Computed values

According to AM05, NaSrZrBiO6 (space group F-43m) has a volume of 14.1 Å³ per atom.
At the HSE06 hybrid DFT level, Al2Cu2PtRh (space group Fmm2, #42) shows a volume of 14.4 Å³ per atom.
According to mBEEF, Cu2RhIrMo4 (space group P4/mmm, #123) has a volume of 13.9 Å³ per atom.
At the PET-OMAD-S (machine-learned potential) level, Hg3PbS2Se2 (space group Fmm2, #42) shows a volume of 29.1 Å³ per atom.
According to HSE06 hybrid DFT, ReRh3As4 (space group Pm, #6) ((001) in-plane biaxial strain of +2%) has a volume of 15.6 Å³ per atom.
At the PET-OMAD-S (machine-learned potential) level, InBAs2 (space group Cm, #8) shows a volume of 20.4 Å³ per atom.
At the DFT (PBEsol) level, AlRu7 (space group I4/mmm, #139) shows a volume of 13.5 Å³ per atom.
At the r2SCAN meta-GGA level, CoCuAl (space group I4mm) (+0.75% uniaxial strain along [100]) shows a volume of 11.6 Å³ per atom.
Experimentally, unstrained FeCo (Pm-3m) has a volume of 11.66 Å³/atom (diffraction). At the DFT (PBEsol) level, FeCo (space group C2/m, #12) ((001) in-plane biaxial strain of +3%) shows a volume of 10.2 Å³ per atom.
At the HSE06+D3 level, C6H10Cl4N4Pd (space group P-1) shows a volume of 12.8 Å³ per atom.
According to r2SCAN meta-GGA, PtTiS4 (space group I41md, #109) has a volume of 19.1 Å³ per atom.
At the DFT (PBEsol) level, La2V2C3 (space group C2/m) shows a volume of 15.5 Å³ per atom.
At the DFT (PBEsol) level, Mo3TiSi8 (space group Pm, #6) shows a volume of 14.1 Å³ per atom.
According to DFT (PBEsol), Cu6LuN8 (space group Fm-3m, #225) has a volume of 12.4 Å³ per atom.
According to DFT (PBEsol), WBaO4 (space group Cmcm, #63) has a volume of 14.0 Å³ per atom.
Experimentally, RbBr (Fm-3m) has a volume of 40.65 Å³/atom (diffraction). According to r2SCAN meta-GGA, RbBr (space group R3m) has a volume of 41.5 Å³ per atom.
According to DFT (PBEsol), SnMg3SeTe3 (space group R3m, #160) has a volume of 25.9 Å³ per atom.
According to r2SCAN meta-GGA, Sn3Cu (space group Pm-3m, #221) has a volume of 23.3 Å³ per atom.
According to r2SCAN meta-GGA, InNiZrLi (space group P-43m, #215) has a volume of 16.7 Å³ per atom.
According to rev-vdW-DF2, N2Te3O (space group Cc, #9) has a volume of 19.9 Å³ per atom.
According to HSE06 hybrid DFT, Ca3PSb (space group Pmmn, #59) has a volume of 29.0 Å³ per atom.
At the HSE12s level, Ni6PdPt2Fe3 (space group Pmm2, #25) (remark: doubtful: the cell isn't fully relaxed) shows a volume of 13.5 Å³ per atom.
According to DFT (PBEsol), GaAuTe2 (space group I-42d, #122) has a volume of 29.7 Å³ per atom.
Experiment gives unstrained VCoSi (Pnma) a volume of 12.23 Å³/atom (293 K, diffraction). At the r2SCAN meta-GGA level, VCoSi (space group Pnma) (+2% biaxial strain in the (010) plane) shows a volume of 12.0 Å³ per atom.
At the HSE06 hybrid DFT level, Mg2SeTe (space group Cm) (Cm order) shows a volume of 29.8 Å³ per atom.
According to DFT-LDA, GeSb2Te4 (space group R3m, #160) has a volume of 30.4 Å³ per atom.
According to SevenNet-0 (machine-learned potential), Ru3MnLa2As4 (space group P-4m2, #115) has a volume of 19.1 Å³ per atom.
According to DFT (PBEsol), InMgPd8Pt2Ge2 (space group I4/mmm, #139) has a volume of 15.7 Å³ per atom.
According to PET-OMat-S (machine-learned potential), In4Sc5Ge (space group P4/mmm, #123) has a volume of 21.9 Å³ per atom.
According to DFT (PBEsol), NbCrCN (space group P4/mmm, #123) ((001) in-plane biaxial strain of +1.6%) has a volume of 10.2 Å³ per atom.
According to r2SCAN meta-GGA, AlGa4In2Sb7 (space group R3m, #160) ((11-20) in-plane biaxial strain of +4.5%) has a volume of 32.9 Å³ per atom.
Experiment gives unstrained VAu2 (Cmcm) a volume of 15.93 Å³/atom (diffraction). According to DFT (PBEsol), VAu2 (space group Cmcm) (+3.6% biaxial strain in the (010) plane) has a volume of 16.8 Å³ per atom.